Q: What does r2SCAN give for La₄YTh (space group P6₃/mmc)?
A: The theoretical bandgap is 0.00 eV.

Q: What does HSE06 give for ilmenite-type calcium metaplumbate (space group R3̄)?
A: The theoretical bandgap is 2.95 eV.

Q: What does HSE06 give for copper gallium oxide (space group Pna2₁)?
A: The theoretical bandgap is 1.55 eV.
In experiments on it, the optical gap is 1.47 eV (at an unstated temperature, by diffuse reflectance, on a powder).

Q: What does PBE give for V₂Pd₂Ga (space group I4/mmm)?
A: The theoretical bandgap is 0.00 eV.

Task: estimate the DD-r²SCANH with spin-orbit coupling result for SrMg₂Sb₂ (space group P3̄m1).
Answer: theoretical bandgap 1.61 eV

Q: What does DD-r²SCANH with spin-orbit coupling give for CdZn(SCN)4 (space group I-4)?
A: The theoretical bandgap is 6.13 eV.

Q: What does HSE06 give for β-platinum dioxide (space group Pnnm)?
A: The theoretical bandgap is 2.04 eV.
When PtO2 (P-3m1) is measured, the band gap is 1.3 eV (film, optical).

Q: What does G0W0 with spin-orbit coupling give for lithium strontium germanate (space group I4̄2m)?
A: The theoretical bandgap is 7.17 eV.

Q: What does r2SCAN give for Re₆CoGe (space group P6̄m2)?
A: The theoretical bandgap is 0.00 eV.

Task: estimate the r²SCAN+rVV10 result for TiCuSb (space group Cmcm).
Answer: theoretical bandgap 0.00 eV

Q: What does HSE06 give for K₂HfS₂F₂ (space group C2/c)?
A: The theoretical bandgap is 3.83 eV.

Task: estimate the evGW0 result for TaO(AsO₄) (space group P2₁2₁2₁).
Answer: theoretical bandgap 6.34 eV

Task: estimate the HSE06 result for elpasolite CLYC (space group Fm3̄m).
Answer: theoretical bandgap 6.33 eV
Measurements on Cs2LiYCl6 (Fm-3m) find a band gap of 7.5 eV (estimate from optical spectroscopy).

Task: estimate the HSE06 result for MgSn4O2(BO3)2 (space group P-4).
Answer: theoretical bandgap 2.86 eV

Q: What does r²SCAN+rVV10 give for BaP₂ (space group P2₁/c)?
A: The theoretical bandgap is 0.72 eV.

Q: What does G0W0 with spin-orbit coupling give for potassium calcium iodide (space group Pnma)?
A: The theoretical bandgap is 6.35 eV.

Task: estimate the r²SCAN+rVV10 result for mercuric iodide (space group P3̄m1).
Answer: theoretical bandgap 1.44 eV
Experiment gives HgI2 (α, tetragonal) a band gap of 2.13 eV (direct).

Q: What does r²SCAN+rVV10 give for Si₂P₄O₃F₂ (space group P1̄)?
A: The theoretical bandgap is 0.92 eV.

Task: estimate the r2SCAN result for SrPdAg₄ (space group Cmmm).
Answer: theoretical bandgap 0.00 eV

Task: estimate the HSE06 result for manganese selenide (space group P6₃/mmc).
Answer: theoretical bandgap 2.13 eV
When MnSe (NaCl type, Fm-3m) is measured, the band gap is 2.5 eV.

Q: What does HSE06 give for RbF₃ (space group I4₁/amd)?
A: The theoretical bandgap is 4.47 eV.

Task: estimate the HSE06 result for NdZnPO (space group R3̄m) (remark: 4f levels left out).
Answer: theoretical bandgap 1.87 eV

Task: estimate the r²SCAN+D4 result for Lu2(CN2)Br4 (space group C2/m).
Answer: theoretical bandgap 3.53 eV

Task: estimate the HSE06 result for SrCaPt (space group Pnma).
Answer: theoretical bandgap 0.00 eV